Calculated properties

| Compound | Space group | Functional | Result | lab value |
|---|---|---|---|---|
| LaKPo2 | #166 | HSE06 hybrid DFT | calculated VBM–CBM gap 1.90 eV | - |
| KGeWO5 | C2/c | r²SCAN+U | occupation n_3p per K atom 6.0; mean energy of the filled potassium 3p states measured from the valence band edge -12.47 eV; occupation n_4s per Ge atom 0.5; mean energy of the filled germanium 4s states measured from the valence band edge -9.19 eV; occupation n_4p per Ge atom 0.9; mean energy of the filled germanium 4p states measured from the valence band edge -5.97 eV | - |
| Bi2GaHf6 | #189 | r2SCAN meta-GGA | K0 115 GPa | - |
| TiCr3Ag3S8 | #8 | HSE06 hybrid DFT | calculated minimum vertical gap between the valence and conduction bands 1.56 eV | - |
| Pd3LaP | #41 | r2SCAN meta-GGA | occupation n_3p per P atom 3.7; DOS-weighted average of E − EF over occupied P 3p states -4.46 eV | - |
| AmCoO3 | #12 | r²SCAN+U | net magnetization 1.24 T | - |
| NiFe3P4 | #6 | r2SCAN meta-GGA | Bader partial charge averaged over Fe sites 0.45 e; Bader partial charge averaged over Ni sites 0.22 e; Bader partial charge averaged over P sites -0.39 e | - |
| Au3Rb3Sb2 | #166 | r²SCAN+rVV10 | volume 32.2 Å3/atom | volume = 32.49 Å³/atom (diffraction) |
| Sn3KBr7 | #12 | r²SCAN+rVV10 shifted to the HSE06 gap | index of refraction at 589 nm for light polarized 18° from the c-axis 2.42; refractive index n at 35° from [100] (λ = 589 nm) 2.55; b-axis refractive index at 589 nm 2.77 | - |
| GaInBa2 | #38 | r2SCAN meta-GGA | occupation n_5p per Ba atom 6.0; DOS-weighted average of E − EF over occupied Ba 5p states -14.21 eV; occupation n_5s per In atom 1.4; DOS-weighted average of E − EF over occupied In 5s states -5.11 eV; occupation n_5p per In atom 2.8; DOS-weighted average of E − EF over occupied In 5p states -1.38 eV | - |
| W4Ta | #87 | r2SCAN meta-GGA | optical reflectivity R at 450 nm 51 %; optical reflectivity R at 550 nm 53 %; optical reflectivity R at 633 nm 58 %; optical reflectivity R at 650 nm 59 % | - |
| RhCa2Sr | #63 | r2SCAN meta-GGA | unscreened Drude plasma energy 2.98 eV; minimum unscreened plasma energy over polarizations 2.82 eV; lowest plasmon frequency 5.89 eV; Q_LSP (−ε′/ε″) at 633 nm 0.36; solar absorptance αs (opaque) 43 %; daylight transmittance of a 10 nm film 38 % | - |
| TaHfN | #156 | r2SCAN meta-GGA | C11 438 GPa; C12 153 GPa; C13 137 GPa; C33 472 GPa; C44 136 GPa; C14 -46.6 GPa | - |
| BeCsBr3 | #12 | r²SCAN+rVV10 | Be–Br nearest-neighbor distance 2.14 Å; Cs–Br nearest-neighbor distance 3.65 Å | - |
| PtNiBa2 | #160 | r²SCAN+rVV10 | average interband ε₂ between 800 and 2500 nm 19 | - |
| Ba2Ag4Ga3Sn | P-4m2 | r2SCAN meta-GGA | interband part of Im ε(ω) at a photon energy of 3 eV 5.7; interband part of Im ε(ω) at a photon energy of 5 eV 5.2 | - |
| ZnAuCa | #62 | r2SCAN meta-GGA | ωp 4.91 eV; Fermi velocity vF (rms) 6.17 ×10⁵ m/s; figure of merit ρ0λ 13.6 ×10⁻¹⁶ Ω m²; plasma frequency along the direction where it is lowest 4.35 eV; highest plasma frequency ωp in any direction 5.73 eV; resistivity–mean free path product along the best axis 10.6 ×10⁻¹⁶ Ω m² | - |
| KNp6O18 | P1 | r²SCAN+U | net magnetization 0.026 T | - |
| SrLa2Si6 | P6/mmm | r2SCAN meta-GGA | volume 22.0 Å3/atom | - |
| GaPtCaSr | #38 | r2SCAN meta-GGA | C44 23.9 GPa; C55 20.0 GPa; C66 18.6 GPa | - |
| Mg5Zn3 | I4/mmm | r2SCAN meta-GGA | Zn 3d PDOS at EF (states/eV/Zn atom) 0.005 | - |
| C4H2N2O4 | #19 | r²SCAN+rVV10 | occupation n_2p per N atom 3.8; mean energy of the filled nitrogen 2p states measured from the valence band edge -6.30 eV | - |
| CoMg4O5 | #2 | r²SCAN+U | Mg–O nearest-neighbor distance 2.08 Å; Co–O nearest-neighbor distance 2.13 Å | - |
| Ti5C4O | #12 | r2SCAN meta-GGA | interband part of Im ε(ω) at a photon energy of 3 eV 15; interband part of Im ε(ω) at a photon energy of 5 eV 10 | - |
| PbTl2S3 | #71 | r²SCAN+rVV10 | density of states at the Fermi energy including spin-orbit interaction 0.39 per eV per atom | - |
| Sn3BaO4 | #190 | r2SCAN meta-GGA | Ba-site Vzz -3.77 ×10²¹ V/m²; Ba quadrupolar asymmetry parameter ηQ 0.00; Ba quadrupolar coupling magnitude 21.5 MHz; max. NQR freq. (Ba) 10.8 MHz; Sn-site Vzz -27.0 ×10²¹ V/m²; Sn quadrupolar asymmetry parameter ηQ 0.47 | - |
| AlInPd2Ti2 | #187 | r2SCAN meta-GGA | N(EF) 0.65 per eV per atom | - |
| ZnRh5Zr2B2 | #127 | r2SCAN meta-GGA | optical reflectivity R at 450 nm 47 %; optical reflectivity R at 550 nm 52 %; optical reflectivity R at 633 nm 56 %; optical reflectivity R at 650 nm 56 % | - |
| PrMgSn | I4/mmm | r2SCAN meta-GGA | interband part of Im ε(ω) at a photon energy of 0.5 eV 28; interband part of Im ε(ω) at a photon energy of 0.75 eV 25; interband part of Im ε(ω) at a photon energy of 1 eV 22; interband part of Im ε(ω) at a photon energy of 1.25 eV 19; interband part of Im ε(ω) at a photon energy of 1.5 eV 15; interband part of Im ε(ω) at a photon energy of 2 eV 15 | - |
| KNa4BiO5 | C2/m | r²SCAN + SOC | spin splitting ΔEVB 0.00 meV; VB spin-splitting coefficient α 0.00 eV Å; spin splitting ΔCB 0.00 meV; coefficient α of the linear-in-k spin splitting in the conduction band 0.00 eV Å | - |
| ThCaBr6 | #12 | r²SCAN+rVV10 shifted to the HSE06 gap | b-axis refractive index at 589 nm 1.88; index of refraction at 589 nm for light polarized 39° from the c-axis 1.92; refractive index n at 22° from [100] (λ = 589 nm) 1.92 | - |
| RuAgK2Br6 | #166 | r²SCAN+rVV10 | formation energy per atom -1.00 eV per atom | - |